Q: What does DFT-PBEsol give for orthorhombic potassium metaniobate (7.5 GPa)?
A: The electron effective mass m* is 0.41 m0.

Task: estimate the vdW-DF2 result for tetragonal MnFe2Pt2Co5 in P4mm (remark: doubtful: it includes the strain energy of another functional's geometry).
Answer: ΔHf 0.05 eV per atom

Q: What does DFT-PBEsol give for tetragonal TbYIn2Al4 in P4/mmm?
A: The S-wave velocity of the polycrystalline material is 3.066 km/s and the Debye temperature from elastic constants is 368.9 K.

Q: What does DFT-PBEsol give for Ba2RuBiO6 in Fm-3m (remark: not the ground state; doubtful: the gap is so narrow that the bands may be inverted)?
A: The electron effective mass m* is 1.43 m0.

Q: What does LDA (VWN) give for tetragonal Mg2PdH4 in I4/mmm?
A: The average DOS within approximately ±0.2 eV of the Fermi level is 0.123 states/eV per atom.

Q: What does MACE-MPA-0 (machine-learned potential) give for cubic perovskite caesium lead chloride ((001)-plane biaxial strain: -2%) (remark: without LO-TO splitting)?
A: The maximum zone-center phonon frequency (no LO-TO splitting) is 139 cm^-1.

Task: estimate the GW (G0W0@PBEsol) result for cubic Cs2LiNF6 in Fm-3m (6 GPa).
Answer: calculated lowest direct bandgap 5.301 eV

Q: What does DFT-PBEsol give for tetragonal CoCu3 in P4/nmm?
A: The density ρ is 9.325 g/cm3, the average nearest-neighbor distance ⟨dNN⟩ is 2.470 Å, the cell length a is 2.505 Å, the unit cell dimension c is 14.16 Å and the ⟨d⟩ from the Cu site to its 12 NNs is 2.519 Å.

Task: estimate the DFT-r2SCAN result for FeNi5 in Cmmm.
Answer: calculated band gap 0.00 eV

Task: estimate the DFT (LDA) result for monoclinic Sc6BC in P2/m.
Answer: average DOS within approximately ±0.2 eV of the Fermi level 1.251 states/eV per atom

Q: What does r2SCAN+D3(BJ) give for triclinic C17H15NO4 in P1 (remark: doubtful: the cell isn't fully relaxed)?
A: The calculated lowest direct bandgap is 2.686 eV.

Q: What does DFT-r2SCAN give for β-Al2TiO5 in Cmcm (+2.4% biaxial strain in the (001) plane)?
A: The maximum distance from O to its first-shell neighbors is 2.111 Å and the lattice strain perpendicular to the (001) planes is -1.772 %.

Task: estimate the PET-OMat-S (machine-learned potential) result for monoclinic SnGe5SeTe5 in Cm (under uniaxial strain of -3% in the [001] direction).
Answer: mean atomic volume 28.4 Å3/atom

Q: What does MACE-MPA-0 (machine-learned potential) give for tetragonal URhGa5 in P4/mmm (under uniaxial strain of +2.4% in the [100] direction)?
A: The mean atomic volume is 18.6 Å3/atom.

Experimentally, unstrained UPd2Si2 (I4/mmm) has a volume of 17.67 Å³/atom (diffraction).
Task: estimate the DFT (LDA) result for tetragonal UPd2Si2 in I4/mmm ((001)-plane biaxial strain: +3.6%).
Answer: mean atomic volume 16.6 Å3/atom

Measurements on PbSb2S4 (zinckenite, P63) find a density of 5.16 g/cm³ (natural mineral, specific gravity).
Q: What does r2SCAN+rVV10 give for rhombohedral PbSb2S4 in R-3m?
A: The density ρ is 5.537 g/cm3, the average nearest-neighbor distance ⟨dNN⟩ is 2.772 Å, the cell length a is 3.965 Å, the unit cell dimension c is 38.25 Å and the ⟨d⟩ from the Sb site to its 6 NNs is 2.784 Å.

Q: What does DFT-HSE06 give for Na3PuO4 in Fmmm?
A: The magnetic moment per atom is 0.38 μ_B/atom.

Task: estimate the r2SCAN+D3(BJ) result for HfPtS4 in P1 (at 6 GPa).
Answer: mean atomic volume 18.4 Å3/atom

Task: estimate the DFT-r2SCAN result for rhombohedral Mg6SnSSe6 in R3m.
Answer: ΔHf -1.31 eV per atom

Task: estimate the HSE12 result for HfMo3Se2Te6 in P3m1 (+2.4% uniaxial strain along [0001]).
Answer: average DOS within approximately ±0.4 eV of the Fermi level 0.104 states/eV per atom

In experiments on CoNi3 (alloy, Fm-3m), the saturation moment per atom is 0.9625 μB (magnetic induction).
Q: What does MS-PBEl give for tetragonal CoNi3 in I4/mmm?
A: The magnetic moment per atom is 0.96 μ_B/atom.

Q: What does PET-OMat-S (machine-learned potential) give for tetragonal Co3PtNi2 in I41/amd ((001) in-plane biaxial strain of +2.4%, no out-of-plane cell relaxation)?
A: The E(ε) − E(0) is 15.86 meV/atom and the average in-plane stress (tensile positive) is 8.791 GPa.

Q: What does DFT-r2SCAN give for hexagonal copper aluminium disulphide in P63/mmc?
A: The median of the energy distribution of optical transitions is 6.402 eV.

Task: estimate the DFT-HSE06 result for rhombohedral MgSnBr6 in R-3.
Answer: incompressibility 22 GPa

Task: estimate the DFT-r2SCAN result for Ba2RuFeO6 in Fm-3m (-1.5% uniaxial strain along [111]).
Answer: highest spin magnetic moment among all atomic sites 4.034 μ_B, E(ε) − E(0) 2.571 meV/atom and σ_uniaxial (tensile > 0) -3.987 GPa

Experimentally, SrO (Fm-3m) has a Poisson's ratio of 0.212 (300 K, Hill average of single-crystal elastic constants), a longitudinal speed of sound of 5.674 km/s (rock salt, single crystal, 300 K, Hill average from single-crystal constants, ultrasonic pulse), a transverse speed of sound of 3.423 km/s (rock salt, single crystal, 298 K, Hill average from single-crystal constants, ultrasonic pulse) and a Debye temperature of 446 K (rock salt, calorimetric, from very high temperature heat capacity).
Q: What does DFT-r2SCAN give for rocksalt strontium monoxide in Fm-3m?
A: The Poisson's ratio (Voigt–Reuss–Hill average) is 0.236, the longitudinal wave speed cL in a polycrystal is 5.902 km/s, the S-wave velocity of the polycrystalline material is 3.469 km/s and the Debye temperature from elastic constants is 442.9 K.

As measured, unstrained CdSnAs2 (I-42d) has a refractive index of 3.7 (experimental value quoted from a compilation).
Task: estimate the mTASK result for chalcopyrite cadmium tin diarsenide ((110)-plane biaxial strain: +1.5%).
Answer: photon energy at which the absorption coefficient reaches 10 μm⁻¹ 1.764 eV, reflectance (589 nm) 36.59 %, refractive index at 589 nm 3.768, optical constant k at λ = 589 nm 1.017, refractive index at 193 nm 1.653 and optical constant k at λ = 193 nm 2.229

Task: estimate the MACE-MPA-0 (machine-learned potential) result for cubic Cr4CoGaS8 in F-43m.
Answer: lowest optical phonon frequency at Γ (imaginary shown as negative) 107.3 cm^-1

Task: estimate the LAK result for trigonal K2AlF6 in P-3m1 (20 GPa).
Answer: average DOS within approximately ±0.2 eV of the Fermi level 1.167 states/eV per atom

Task: estimate the rVV10 result for triclinic C6F8O4 in P-1 (under uniaxial strain of -3% in the [100] direction).
Answer: E(ε) − E(0) 0.842 meV/atom and σ_uniaxial (tensile > 0) -0.757 GPa

Task: estimate the DFT-PBEsol result for monoclinic HfCrNb2C4 in C2/m (alternating spin-up and spin-down (110) planes).
Answer: average DOS within approximately ±0.4 eV of the Fermi level 0.434 states/eV per atom, highest spin magnetic moment among all atomic sites 1.608 μ_B and energy relative to the FM-initialized state 57.66 meV per Cr atom

Q: What does GFN1-xTB (tight binding) give for monoclinic ordered InP0.5As0.5 in Pm ((100)-plane biaxial strain: +1%)?
A: The mean atomic volume is 27.5 Å3/atom.